Task: estimate the optB88-vdW result for ZrSi₃O₈ (space group C2).
Answer: theoretical band gap 5.5 eV

When unstrained SrHfO3 (cubic perovskite, Pm-3m) is measured, the band gap is 6.1 eV.
Task: estimate the HSE06@PBE result for tetragonal strontium hafnate ((001) in-plane biaxial strain of -2.4%).
Answer: theoretical band gap 5.9 eV

Task: estimate the HSE06+D3(BJ)-ATM result for GaAlIn₂P₃As (space group Cm).
Answer: theoretical band gap 1.7 eV

Task: estimate the DFT (r2SCAN) result for HfW2TiO8 (space group Cmm2) (-1.5% biaxial strain in the (001) plane).
Answer: theoretical band gap 0.0 eV

Q: What does hybrid DFT (HSE06) give for Ga₅InN₅Sb (space group P3m1)?
A: The theoretical band gap is 0.0 eV.

Q: What does DFT-PBEsol give for a two-dimensional crystal of TiHfS₂Se₂ (-0.8% in-plane biaxial strain)?
A: The theoretical band gap is 0.0 eV.

Task: estimate the rSCAN result for Ni₂RuTiSi₈ (space group P2/m) (pressurized to 4 GPa).
Answer: theoretical band gap 0.0 eV

Q: What does DFT (r2SCAN) give for Cu₃AuMg₂ (space group R-3m)?
A: The theoretical band gap is 0.0 eV.

Experiment gives GaCuSSe (I-42d) an optical gap of 1.92 eV (absorption).
Q: What does DFT-PBEsol give for GaCuSSe (space group Pmm2)?
A: The theoretical band gap is 0.2 eV.

Experiment gives unstrained GaN (2H, P63mc) a band gap of 3.4 eV.
Task: estimate the DFT (r2SCAN) result for rock-salt GaN (space group Fm-3m) (+1.6% uniaxial strain along [111], other dimensions held).
Answer: theoretical band gap 0.9 eV

Task: estimate the hybrid DFT (HSE06) result for HgCdSeTe (space group Pmm2) ([001], [010] shear strain component = +3.6%) (remark: doubtful: the step to a band edge, which was taken from another method's bands, may not hold here).
Answer: theoretical band gap 0.2 eV

Task: estimate the HSE06@PBE result for Al₂CS (space group R3m).
Answer: theoretical band gap 1.8 eV

Q: What does DFT (LDA) give for Al₄ZnMgO₈ (space group F-43m)?
A: The theoretical band gap is 4.4 eV.

Measurements on K3Sb (P63/mmc) find a band gap of 1.1 eV (hexagonal, n-type photocathode).
Task: estimate the DFT (LDA) result for potassium antimonide (space group P6₃/mmc).
Answer: theoretical band gap 0.3 eV

Q: What does hybrid DFT (HSE06) give for Al₂TlKF₈ (space group Cmmm)?
A: The theoretical band gap is 6.4 eV.

Task: estimate the revPBE result for W₃Ge₂Si₄ (space group Fmm2) ((010) in-plane biaxial strain of +1.6%).
Answer: theoretical band gap 0.0 eV

Experiment gives unstrained Gd2O3 (cubic, Ia-3) a band gap of 5.4 eV.
Q: What does DFT (r2SCAN) give for hexagonal gadolinium oxide (-4.5% [1-100] uniaxial strain)?
A: The theoretical band gap is 4.2 eV.

Q: What does DFT-PBE give for BaSrMo2O6 (space group P4/mmm) (-2.4% biaxial strain in the (001) plane)?
A: The theoretical band gap is 0.0 eV.

Task: estimate the rVV10 result for MoSTe (space group R3m) (+1% [1-100] uniaxial strain).
Answer: theoretical band gap 0.4 eV

Q: What does DFT (LDA) give for SnGeSi₄O₁₂ (space group C2)?
A: The theoretical band gap is 3.5 eV.

Experiment gives CuAlCl2Br2 (alloy, P-42c) an optical gap of 4.39 eV (diffuse reflectance onset).
Q: What does PBE+D3(BJ) give for CuAlCl2Br2 (space group Cm)?
A: The theoretical band gap is 1.6 eV.

Q: What does HSE06@PBE give for SnCaCs₂Br₆ (space group P4/mmm) (pressurized to 0.5 GPa)?
A: The theoretical band gap is 1.7 eV.

Q: What does DFT-PBE give for TaVO5 (space group Pmn21) (+3% biaxial strain in the (100) plane, other dimensions held)?
A: The theoretical band gap is 1.7 eV.

In experiments on SiO2 (phase not stated), the band gap is 9.0 eV (indirect).
Q: What does HSE03 give for silica (space group P6₄22)?
A: The theoretical band gap is 7.2 eV.

As measured, unstrained SnCdLi2S4 (Pmn21) has a band gap of 3.26 eV (powder, diffuse reflectance).
Q: What does DFT-PBE give for SnCdLi₂S₄ (space group Pmn2₁) ((010) in-plane biaxial strain of +3%)?
A: The theoretical band gap is 1.7 eV.

Task: estimate the HSE06@PBE result for Sn₂GeSiO₈ (space group C2) (+3% strain along [100], no Poisson relaxation).
Answer: theoretical band gap 4.5 eV

Q: What does rSCAN give for K2S (space group Fm-3m)?
A: The theoretical band gap is 2.6 eV.

Q: What does PBE0@PBE give for HfSnSi2O8 (space group I-4m2) (on the lattice of HfGeSi2O8)?
A: The theoretical band gap is 5.8 eV.

In experiments on PbFCl (P4/nmm), the band gap is 5.2 eV (single crystal, reflection spectroscopy).
Task: estimate the GLLB-SC result for matlockite (PbFCl) (space group P4/nmm).
Answer: theoretical band gap 5.9 eV

Task: estimate the revTPSS result for PbSi₇ (space group Pm) (with the lattice vectors of GeSi₇).
Answer: theoretical band gap 0.0 eV

Q: What does LAK give for Ga2BAs3 (space group Imm2) (-3% biaxial strain in the (010) plane, other dimensions held)?
A: The theoretical band gap is 0.9 eV.

Q: What does DFT-PBEsol give for Ti₃HfO₈ (space group C222) ((010) in-plane biaxial strain of +4.5%)?
A: The theoretical band gap is 1.9 eV.